First-principles data

| compound | space group | case | method | remark | result | experiment |
|---|---|---|---|---|---|---|
| ordered W₀.₅Mo₀.₅N | P-3m1, trigonal | biaxial ε∥ = -1%, (0001) plane | r2SCAN | - | mean density of states in a window of roughly ±0.2 eV centred on EF 0.431 states/eV per atom; mean magnitude of the group velocity on the Fermi surface 7.534 10⁵ m/s | - |
| lead ferrotantalate (Pb₂FeTaO₆) | P4/mmm, tetragonal | - | PBE | not the ground state | mean density of states in a window of roughly ±0.2 eV centred on EF 0.306 states/eV per atom; electron spin polarization in an energy window around EF -46.54 %; max. atomic spin moment ms 3.307 Bohr magnetons | Pb2FeTaO6 (alloy, R3m): ordered moment = 3.08 μB (for Fe, 10 K, neutron powder diffraction) |
| β-brass (CuZn) | - | - | PBE | - | mean density of states in a window of roughly ±0.2 eV centred on EF 0.250 states/eV per atom; mean magnitude of the group velocity on the Fermi surface 13.04 10⁵ m/s; modulus of rigidity (Hill average) 30.45 GPa; Hill Young's modulus EH 83.74 GPa; elastic stiffness coefficient c11 117.9 GPa; elastic stiffness coefficient c12 108.6 GPa | shear modulus = 36.9 GPa (298 K, Hill average of single-crystal elastic constants, ultrasonic), C11 = 129 GPa (B2, single crystal, 298 K), C12 = 109.1 GPa (beta-brass, single crystal, 298 K, ultrasonic pulsing); CuZn (bcc): Young's modulus = 98.067 GPa (polycrystal) |
| BaAu2ZrSe4 | Imm2 | - | LDA | - | mean density of states in a window of roughly ±0.2 eV centred on EF 0.199 states/eV per atom | - |
| Li2H2PCl | Amm2 | - | PBE+D3(BJ) | - | mean density of states in a window of roughly ±0.2 eV centred on EF 0.093 states/eV per atom | - |
| Mn₂Ge₂Se₂TeS | Pm, monoclinic | - | optB88-vdW | not the ground state; doubtful | mean density of states in a window of roughly ±0.2 eV centred on EF 0.129 states/eV per atom; electron spin polarization in an energy window around EF -44.25 % | - |
| SnSi2 | I4/mmm | - | r2SCAN | - | mean density of states in a window of roughly ±0.2 eV centred on EF 0.453 states/eV per atom; mean magnitude of the group velocity on the Fermi surface 12.44 10⁵ m/s; energy per atom referenced to the P3m1 structure 401.1 meV atom⁻¹ | - |
| actinium dihydride (AcH₂) | Fm-3m, cubic | [111] axis strained uniaxially by -1.5% | WC | - | mean density of states in a window of roughly ±0.2 eV centred on EF 0.307 states/eV per atom; mean magnitude of the group velocity on the Fermi surface 5.606 10⁵ m/s | - |
| PtPd₄ | R-3m, rhombohedral | - | AM05 | - | mean density of states in a window of roughly ±0.2 eV centred on EF 1.999 states/eV per atom | - |
| TiCoCuAl | P4mm | +1.6% biaxial strain in the (001) plane | PW91 | - | mean density of states in a window of roughly ±0.2 eV centred on EF 0.752 states/eV per atom; mean magnitude of the group velocity on the Fermi surface 2.863 10⁵ m/s | - |
| Si | Pm-3m | +2% biaxial strain in the (111) plane | GFN1-xTB (tight binding) | - | mean density of states in a window of roughly ±0.2 eV centred on EF 0.648 states/eV per atom; mean magnitude of the group velocity on the Fermi surface 7.901 10⁵ m/s; strain energy Es 9.487 meV atom⁻¹; average of the two in-plane principal stresses (tension taken as positive) 4.069 GPa | - |
| MnFePt₆ | P4/mmm, tetragonal | biaxial ε∥ = +3%, (001) plane | WC | - | mean density of states in a window of roughly ±0.2 eV centred on EF 0.823 states/eV per atom; electron spin polarization in an energy window around EF 5.08 %; max. atomic spin moment ms 4.017 Bohr magnetons | - |
| Ti₄V₂CN | P-3m1, trigonal | - | PBE | - | mean density of states in a window of roughly ±0.2 eV centred on EF 1.161 states/eV per atom | - |
| simple cubic elemental bismuth | - | - | r2SCAN | - | mean density of states in a window of roughly ±0.2 eV centred on EF 0.516 states/eV per atom; mean magnitude of the group velocity on the Fermi surface 17.75 10⁵ m/s | - |
| elemental tantalum (Ta) | Im-3m, cubic | - | PBEsol | - | mean density of states in a window of roughly ±0.2 eV centred on EF 1.310 states/eV per atom; mean magnitude of the group velocity on the Fermi surface 6.089 10⁵ m/s | - |
| manganese gallium nitride (Mn₃GaN) | Pm-3m, cubic | under +3.6% shear between [110] and [001] | LDA | - | mean density of states in a window of roughly ±0.2 eV centred on EF 0.741 states/eV per atom; electron spin polarization in an energy window around EF -24.95 %; max. atomic spin moment ms 1.023 Bohr magnetons | unstrained Mn3GaN (cubic, Pm-3m): ordered moment = 2.34 μB (for Mn, 4.2 K) |
| CsMn₂P₂ | I4/mmm, tetragonal | biaxial ε∥ = -0.8%, (001) plane | PBEsol | - | mean density of states in a window of roughly ±0.2 eV centred on EF 0.668 states/eV per atom; electron spin polarization in an energy window around EF -61.67 %; max. atomic spin moment ms 1.744 Bohr magnetons; strain energy Es 1.212 meV atom⁻¹; average of the two in-plane principal stresses (tension taken as positive) -1.029 GPa | unstrained CsMn2P2 (I4/mmm): ordered moment = 2.94 μB (for Mn, 3.5 K, neutron powder diffraction) |
| Sn2P | I41/amd | +0.75% biaxial strain in the (001) plane | PBEsol | - | mean density of states in a window of roughly ±0.2 eV centred on EF 0.386 states/eV per atom; strain energy Es 0.779 meV atom⁻¹; average of the two in-plane principal stresses (tension taken as positive) 0.954 GPa | - |
| Fe₂CoPdB₂ | Cm, monoclinic | - | WC | - | mean density of states in a window of roughly ±0.2 eV centred on EF 0.793 states/eV per atom; electron spin polarization in an energy window around EF -46.73 %; max. atomic spin moment ms 2.334 Bohr magnetons | - |
| YNb | Cm | - | PBEsol | - | mean density of states in a window of roughly ±0.2 eV centred on EF 1.323 states/eV per atom | - |
| WNbSe₃Te | P3m1, trigonal | - | LDA (VWN) | - | mean density of states in a window of roughly ±0.2 eV centred on EF 0.514 states/eV per atom | - |
| PbSiAs₂ | R3m, rhombohedral | - | rVV10 | - | mean density of states in a window of roughly ±0.2 eV centred on EF 0.189 states/eV per atom; mean magnitude of the group velocity on the Fermi surface 3.876 10⁵ m/s | - |
| TiReFeRh | P4mm, tetragonal | - | PBEsol | - | mean density of states in a window of roughly ±0.2 eV centred on EF 0.820 states/eV per atom; mean magnitude of the group velocity on the Fermi surface 2.577 10⁵ m/s; electron spin polarization in an energy window around EF -27.82 %; max. atomic spin moment ms 1.551 Bohr magnetons | - |
| TaHfSi | P3₂12, trigonal | - | PBE | - | mean density of states in a window of roughly ±0.2 eV centred on EF 0.697 states/eV per atom | - |
| L12 MnPt₃ | - | pressurized to 3 GPa | PBEsol | - | mean density of states in a window of roughly ±0.2 eV centred on EF 0.804 states/eV per atom; mean magnitude of the group velocity on the Fermi surface 4.105 10⁵ m/s; electron spin polarization in an energy window around EF 30.03 %; max. atomic spin moment ms 3.665 Bohr magnetons; isotropically averaged Drude plasma energy 6.209 eV; direction-averaged ρλ 7.457 10⁻¹⁶ Ω m² | MnPt3 (Cu3Au type, Pm-3m) at ambient pressure: ordered moment = 3.64 μB (for Mn, ordered state) |
| WTiSi₂ | Pmc2₁, orthorhombic | biaxial ε∥ = +2%, (001) plane | PBEsol | - | mean density of states in a window of roughly ±0.2 eV centred on EF 0.696 states/eV per atom; strain energy Es 11.43 meV atom⁻¹; average of the two in-plane principal stresses (tension taken as positive) 6.528 GPa | - |
| Ni₃Sn₂Bi₂ | Cm, monoclinic | - | LDA | - | mean density of states in a window of roughly ±0.2 eV centred on EF 0.453 states/eV per atom | - |
| HfVS₄ | - | isolated sheet | PBEsol | - | mean density of states in a window of roughly ±0.2 eV centred on EF 0.470 states/eV per atom; electron spin polarization in an energy window around EF 80.82 %; max. atomic spin moment ms 0.964 Bohr magnetons | - |
| Pt₂InAs | Pmn2₁, orthorhombic | - | PBEsol | - | mean density of states in a window of roughly ±0.2 eV centred on EF 0.298 states/eV per atom | - |
| ordered Sn₃P₀.₅As₁.₅ | R-3m, rhombohedral | - | r2SCAN | doubtful | mean density of states in a window of roughly ±0.2 eV centred on EF 0.254 states/eV per atom | - |
| Sr₂TiNbO₆ | P4/mmm, tetragonal | pressurized to 4 GPa | PBE | - | mean density of states in a window of roughly ±0.2 eV centred on EF 0.196 states/eV per atom | - |
| Co₂Ni₂SiGe₃ | Pm, monoclinic | biaxial ε∥ = +1.6%, (001) plane | r2SCAN | - | mean density of states in a window of roughly ±0.2 eV centred on EF 0.334 states/eV per atom | - |